PBEsol+D3 run on rhombohedral Ga2STe (space group R3m, #160), -2% uniaxial strain along [1-100] finished: energy relative to the unstrained cell = 2.249 meV/atom, uniaxial stress, positive in tension = -1.504 GPa
LDA run on In7Bi2 (space group P-31m) (remark: doubtful) finished: density of states within about 0.2 eV of the Fermi level = 0.492 states/eV per atom
r2SCAN run on trigonal CaHf9Mg2P3 (space group P-3m1, #164) finished: density of states within about 0.4 eV of the Fermi level = 0.604 states/eV per atom
PBEsol run on rhombohedral HfNi2Si2Ti (space group R3m, #160) finished: elastic constant C33 = 300.8 GPa, elastic constant C44 = 93.82 GPa, Poisson's ratio (Hill average) = 0.259, longitudinal speed of sound in a polycrystal = 6.311 km/s, transverse speed of sound in a polycrystal = 3.598 km/s, elastic Debye temperature = 484.8 K
MS-B86bl run on MnRu2Li (space group Fm-3m) (remark: not the ground state; doubtful) finished: formation energy = 0.20 eV/atom
r2SCAN run on NiSi2 (space group Fm-3m) finished: elastic constant C44 = 88.29 GPa, Poisson's ratio (Hill average) = 0.338, longitudinal speed of sound in a polycrystal = 7.020 km/s, transverse speed of sound in a polycrystal = 3.471 km/s, elastic Debye temperature = 493.3 K
PBEsol run on TiTaCo (space group Fmmm), +4.5% biaxial strain in the (010) plane finished: density of states within about 0.2 eV of the Fermi level = 1.177 states/eV per atom, energy relative to the unstrained cell = 42.87 meV/atom, mean in-plane stress, positive in tension = 10.19 GPa
LDA run on tetragonal B2Co2Fe (space group P4/mbm, #127) finished: net magnetic moment = 0.40 μB/atom
PBEsol run on Pb5SnS5Se (space group Pm) finished: volume = 25.7 Å³/atom
r2SCAN run on chalcopyrite silver aluminium telluride finished: volume = 30.6 Å³/atom; vs measured: volume 29.31 Å³/atom (diffraction)
MS0 run on Ru5Au (space group P4/mmm) finished: volume = 14.0 Å³/atom
GW (G0W0@r2SCAN) run on orthorhombic Ca2O3S3Zr2 (space group Fmm2, #42) finished: theoretical band gap = 2.82 eV
LDA run on hexagonal manganese monogermanide (space group P6/mmm, #191), spins ferromagnetic finished: formation energy = -0.13 eV/atom
HSE06 run on tetragonal Al2Fe3Ti (space group P4/mmm, #123) finished: theoretical band gap = 0.00 eV
PBEsol run on monoclinic MnPt6Rh2 (space group C2/m, #12), on the lattice of MnRh2Ni6 finished: theoretical band gap = 0.00 eV
r2SCAN run on tetragonal Al2MoRh3 (space group P4/mmm, #123), -0.75% uniaxial strain along [001] finished: lattice constant a = 2.874 Å, lattice constant c = 9.864 Å, density = 9.345 g/cm³, mean distance to the nearest neighbour = 2.580 Å, shortest distance from Mo to its first shell of neighbours = 2.753 Å, longest distance from Mo to its first shell of neighbours = 2.874 Å
vdW-DF-cx run on cubic perovskite CuLaO3 finished: volume = 11.3 Å³/atom; vs measured: CuLaO3 (P4/mmm): volume 11.59 Å³/atom (diffraction)
PBEsol run on KHfS2 (space group R-3m) finished: lowest optical phonon at the zone centre (negative if imaginary) = 113.1 cm⁻¹
r2SCAN+D3(BJ) run on WSeTe (space group P-6m2) finished: energy relative to the C2/m order with 65% unlike pairs = 16.99 meV/atom
PET-OMat-S (machine-learned potential) run on tetragonal Cs3O8W (space group I-42m, #121) (remark: without LO-TO splitting) finished: highest zone-center phonon frequency = 754 cm-1
HSE06+D3(BJ) run on trigonal Mo2Nb2S5Se3 (space group P3m1, #156), at 3 GPa finished: theoretical band gap = 0.00 eV
PBEsol run on tetragonal Ag5Ni4 (space group I4/mmm, #139) finished: elastic constant C13 = 130.8 GPa, elastic constant C33 = 196.3 GPa, elastic constant C44 = 75.74 GPa, largest spin moment on one atom = 0.367 μB, Poisson's ratio (Hill average) = 0.347, longitudinal speed of sound in a polycrystal = 4.580 km/s
PBEsol run on tetragonal HfOSe (space group P4/nmm, #129), -0.75% biaxial strain in the (110) plane finished: energy relative to the unstrained cell = 1.740 meV/atom, mean in-plane stress, positive in tension = -2.510 GPa
rev-vdW-DF2 run on Mo3WO12 (space group Cm), +3% biaxial strain in the (001) plane finished: volume = 13.0 Å³/atom
PBEsol run on tetragonal Co4Pt (space group I4/m, #87), spins 120° spiral finished: net magnetic moment = 0.00 μB/atom
HSE06 run on Cr3NbHf2N6 (space group P3m1), at 2.5 GPa finished: net magnetic moment = 0.62 μB/atom
PBEsol run on tetragonal Hf5Ru3 (space group P4/mmm, #123) finished: lowest optical phonon at the zone centre (negative if imaginary) = 52.09 cm⁻¹
mTASK run on monoclinic Pb2S3 (space group C2/c, #15) finished: theoretical smallest direct gap = 2.042 eV
PBE0 run on orthorhombic carbon dioxide (space group Cmce, #64), at 1 GPa finished: theoretical smallest direct gap = 10.03 eV
r2SCAN run on tetragonal cadmium gallate (space group P-42m, #111) finished: theoretical smallest direct gap = 1.944 eV; vs measured: CdGa2O4 (Fd-3m): band gap 3.5 eV (powder, diffuse reflectance)
SevenNet-0 (machine-learned potential) run on Li2BeSn (space group F-43m) (remark: without LO-TO splitting) finished: highest zone-center phonon frequency = 323 cm-1
PET-OMAD-S (machine-learned potential) run on orthorhombic CSiSn3 (space group Ima2, #46) (remark: without LO-TO splitting) finished: highest zone-center phonon frequency = 856 cm-1